Simulation summary

We ran LAK on a sheet of SnBiSbS4 (remark: doubtful) and found that its ionization energy is 6.06 eV. As measured, GeS (orthorhombic layered, Pnma) has an ionisation energy of 5.74 eV (XPS). When a freestanding sheet of orthorhombic germanium(II) sulfide in Pnma (1 layer) is calculated with LDA, the ionization energy is 5.46 eV. We ran r2SCAN on ordered Ga$_{0.8}$Al$_{0.2}$P(100) surface in Imm2 (3.9 Å film) and found that its ionization energy is 5.93 eV. We ran PBE+D3(BJ) on a freestanding sheet of In$_{5}$GaSe$_{5}$S in Cm (2 layers) (remark: doubtful) and found that its ionization energy is 5.56 eV. When CaMgH$_{4}$(100) surface in P2$_{1}$/m (11.5 Å film) is calculated with PBE+D4, the ionization energy is 5.81 eV. When ordered PbS$_{0.6}$Se$_{0.4}$(100) surface in Imm2 (6.4 Å film) is calculated with PBE, the ionization energy is 4.58 eV. We ran LDA on yttrium monoaluminate(11$\bar{2}$0) surface in R$\bar{3}$c (10.6 Å film) and found that its ionization energy is 6.84 eV. We ran PBEsol on a freestanding sheet of silicon(IV) sulfide and found that its ionization energy is 6.61 eV. We ran HSE06 on a sheet of r-BN in R3m (4 layers) (remark: doubtful) and found that its ionization energy is 6.27 eV. We ran PBE on a freestanding sheet of SnBiSbTe$_{4}$ (remark: doubtful) and found that its ionization energy is 4.49 eV. When a sheet of HfSnS4 in C2/m (1 layer) is calculated with LDA, the ionization energy is 6.69 eV. When Sb incorporated on the Te sublattice ($\mathrm{Sb_{Te}}$) in a sheet of InTeI (12.5% Sb) is calculated with HSE06@PBE (remark: doubtful), the ionization energy is 6.23 eV. We ran PBE on a slab cut parallel to the (010) plane of K$_{2}$Au$_{2}$GeSe$_{4}$ (about 10 Å thick (on the ordered crystal's own axes), with Te for the outermost Se) and found that its ionization energy is 5.03 eV. When the (010) surface of Ga2Al2P3As in Cm (9.8 Å film) is calculated with WC, the ionization energy is 5.38 eV. We ran optB88-vdW on a 2D form of GeBiSbTe4 in R3m, no. 160 (1 layer) and found that its ionization energy is 5.32 eV. When a freestanding sheet of MoSeTe in P6$_{3}$mc (1 layer) is calculated with PBE+D3(BJ) (remark: doubtful), the ionization energy is 5.47 eV. When Pb$_{4}$CdSTe$_{4}$(11$\bar{2}$0) surface in R3m (6.6 Å film) is calculated with HSE06, the ionization energy is 4.87 eV. We ran revPBE on double perovskite MgLa$_{2}$TiO$_{6}$(010) surface (8.4 Å film) and found that its ionization energy is 5.58 eV. When rock-salt stannous telluride(001) surface in Fm$\bar{3}$m (12.5 Å film) is calculated with rSCAN, the ionization energy is 4.04 eV. We ran LDA on a (110) film of ZnS (about 10 Å thick) and found that its ionization energy is 6.22 eV. We ran LDA on GaAl$_{2}$P$_{3}$(010) surface in Imm2 (17.4 Å film) and found that its ionization energy is 5.61 eV. We ran LDA on a sheet of PbSiAsSb in R3m (1 layer) (remark: doubtful) and found that its ionization energy is 4.98 eV. We ran PBE on the (010) surface of Al4P2AsSb in Cm (6.1 Å film) and found that its ionization energy is 5.26 eV. As measured, SnS2 (P-3m1) has an ionisation energy of 6.44 eV (single crystal, 300 K, slight surface contamination, possible band bending, XPS). When a freestanding sheet of 4H-stannic sulfide in P6$_{3}$mc (3 layers) is calculated with PBE0@PBE, the ionization energy is 7.62 eV. Experimentally, AgCl (Fm-3m) has an ionisation energy of 7.55 eV (UPS). When the (001) surface of rock-salt AgCl in Fm-3m (16.8 Å film) is calculated with PBEsol, the ionization energy is 5.59 eV. When ZrSiC$_{2}$(10$\bar{1}$0) surface in P6$_{3}$mc (5.7 Å film) is calculated with LDA, the ionization energy is 3.31 eV. We ran WC on zinc-blende tin monocarbide(110) surface (3.6 Å film, hydrogen-capped) and found that its ionization energy is 4.98 eV. When the (100) surface of BaZrO3 in I4/mcm (9.0 Å film) is calculated with r2SCAN, the ionization energy is 6.11 eV. We ran HSE06 on ordered Zr$_{0.5}$Ti$_{0.5}$O$_{2}$(001) surface in P2/c (5.1 Å film) (remark: doubtful: the cells may differ in a second way, such as a distortion that only some of them made, so their differences needn't come from the stated change) and found that its ionization energy is 6.94 eV. When the (0001) surface of β-Si3N4 in P63/m (4.4 Å film) is calculated with RPBE, the ionization energy is 5.69 eV. When a freestanding sheet of ordered WTe$_{0.75}$Se$_{1.25}$ is calculated with PBE (remark: doubtful), the ionization energy is 4.75 eV. We ran PW91 on BC8 germanium(110) surface (4.9 Å film, hydrogen-capped) and found that its ionization energy is 4.89 eV.